CoTiO3 [R-3], tin-for-titanium substitution, sublattice concentration 1/8 by GGA-PBE → lattice constant a 5.102 Å, lattice constant c 14.03 Å, mean distance from the doped site to its 6 nearest neighbours 2.093 Å, change in volume per atom 1.756 %
Au2O3 [Fdd2] by GGA-PBEsol → lattice constant a 10.57 Å, lattice constant b 12.93 Å, lattice constant c 3.923 Å, density 10.95 g/cm³, mean distance to the nearest neighbour 2.002 Å, shortest distance between two atoms 1.982 Å; vs expt.: a = 10.52, b = 12.827, c = 3.838 Å (diffraction, on the paper's own axes), density 11.33 g/cm³
LiH2N [Fddd], silicon-for-nitrogen substitution, doped with 12.5% silicon by GGA-PBE → lattice constant a 7.141 Å, lattice constant b 7.750 Å, lattice constant c 10.62 Å, mean distance from the doped site to its 2 nearest neighbours 1.526 Å, change in volume per atom 11.52 %
rutile GeO2 [P42/mnm], Cl substituting for O, 1 in 16 by GGA-PBE → lattice constant a 4.638 Å, lattice constant c 2.972 Å, mean distance from the doped site to its 3 nearest neighbours 2.317 Å, change in volume per atom 9.025 %
Hf2CSi [Pmn21] by GGA-PBEsol → lattice constant a 3.197 Å, lattice constant b 7.077 Å, lattice constant c 5.454 Å, density 10.69 g/cm³, mean distance to the nearest neighbour 2.348 Å, shortest distance between two atoms 2.209 Å
SiGe [P21/m], biaxial ε_∥ = -1.2% in (001) ∥ {110}_cubic by GGA-PBE → lattice constant a 5.532 Å, lattice constant b 3.925 Å, lattice constant c 7.990 Å
Cu2ZnSnS4 [I-4], Mg substituting for Cu (site 2 of 2), 1 in 8 by GGA-PBE → lattice constant a 5.526 Å, lattice constant c 11.00 Å, mean distance from the doped site to its 4 nearest neighbours 2.457 Å, change in volume per atom 2.413 %
BeZnSe2 [I-42d] by GGA-PBE → lattice constant a 5.480 Å, lattice constant c 10.78 Å